[PBE0@PBE] GeSi7C8 in P3m1, +2% axial strain along [0001] at fixed cross-section: computed min. direct gap = 4.998 eV
[Stillinger-Weber (force field)] Hg2SSe in R3m: cell volume per atom = 26.6 Å³ per atom
[HSE] Sn5S2Se3 in R-3m, -2% uniaxial strain along [100] (remark: doubtful: the step to a band edge, which was taken from another method's bands, may not hold here): computed band gap = 0.00 eV
[PET-OMat-S (machine-learned potential)] YSc3GaN5 in R3m (remark: without LO-TO splitting): highest Γ-point phonon frequency = 634 cm-1
[SevenNet-l3i5 (machine-learned potential)] alpha-Fe: cell volume per atom = 11.5 Å³ per atom [measured: volume 11.78 Å³/atom (diffraction)]
[GGA-PBEsol] NaFeSn2O6 in C2/c, spins antiparallel between neighbouring (001) planes: cell volume per atom = 13.9 Å³ per atom
[r²SCAN] CaPbZrTiO6 in P4mm (remark: doubtful): harmonic average of the effective mass of holes over crystal directions = 0.819 mₑ
[MACE-MPA-0 (machine-learned potential)] Ir3Cu3Al2 in R-3m: heat of formation = -0.16 eV/atom
[r²SCAN] KZnWNbO6 in F-43m: DOS within ~0.2 eV of EF = 0.298 states/eV per atom
[LDA] ScVGe4 in F222, biaxial ε∥ = -1%, (010) plane: DOS within ~0.2 eV of EF = 0.440 states/eV per atom
[PET-OMAD-S (machine-learned potential)] tridymite-type AlPO4 in P6_3mc: cell volume per atom = 17.8 Å³ per atom [measured: AlPO4 (P3121): volume 12.86 Å³/atom (diffraction)]
[LDA] 2H-MoTe2 in P6_3/mmc, ε_[1-100] = +1.2%, uniaxial: computed band gap = 0.59 eV [measured: unstrained MoTe2 (2H hexagonal, P63/mmc): band gap 0.83 eV]
[HSE] InGaAl2N4 in P3m1: computed min. direct gap = 2.311 eV
[GGA-PBE] TiSiO4 in P2_1: computed band gap = 3.65 eV
[GGA-PBEsol] AlCu in R-3m: cell volume per atom = 13.4 Å³ per atom [measured: AlCu (C2/m): volume 14.03 Å³/atom (diffraction)]
[PET-OMat-S (machine-learned potential)] PtCu in P4/mmm (remark: without LO-TO splitting): highest Γ-point phonon frequency = 220 cm-1